With PBE, we obtain for CeRh2P2 (space group P4/nmm) an average volume per atom of 16.7 Å^3/atom.

Calculations on rhombohedral ZrTaC2 (space group R-3m) with MACE-MPA-0 (machine-learned potential) yield an average volume per atom of 12.0 Å^3/atom.

Calculations on Hf3Nb5C2N6 (space group Amm2) with r2SCAN yield an average volume per atom of 11.2 Å^3/atom.

With PBEsol, we obtain for zircon (ZrSiO4) an average volume per atom of 10.9 Å^3/atom. Experimentally, it has a volume of 10.93 Å³/atom (diffraction).

Calculations on orthorhombic HfPtGe2 (space group Pmn2_1) with PET-OMAD-S (machine-learned potential) yield an average volume per atom of 17.5 Å^3/atom.

With MACE-MPA-0 (machine-learned potential), we obtain for orthorhombic ordered GeZr0.5Ti0.5O4 (space group C222) an average volume per atom of 12.2 Å^3/atom.

With r2SCAN, we obtain for monoclinic WMo5 (space group P2/m) an average volume per atom of 15.7 Å^3/atom.

Calculations on hexagonal ordered Ba0.5Sr0.5MnO3 (space group P6_3/mmc) with PBE (remark: not the ground state) yield an average volume per atom of 12.7 Å^3/atom.

Calculations on antiperovskite Ca3SnO with MACE-MPA-0 (machine-learned potential) yield an average volume per atom of 23.1 Å^3/atom. Experiment gives it a volume of 22.59 Å³/atom (diffraction).

With MACE-MPA-0+D3(BJ) (machine-learned potential), we obtain for ε-Lu2S3 an average volume per atom of 23.0 Å^3/atom.

With PBE+D3(BJ), we obtain for rhombohedral BiSbSeTe2 (space group R3m) an average volume per atom of 30.5 Å^3/atom.

With LDA, we obtain for trigonal Te (space group P3_221) an average volume per atom of 31.4 Å^3/atom. Experimentally, Te (P3221) has a volume of 33.77 Å³/atom (diffraction).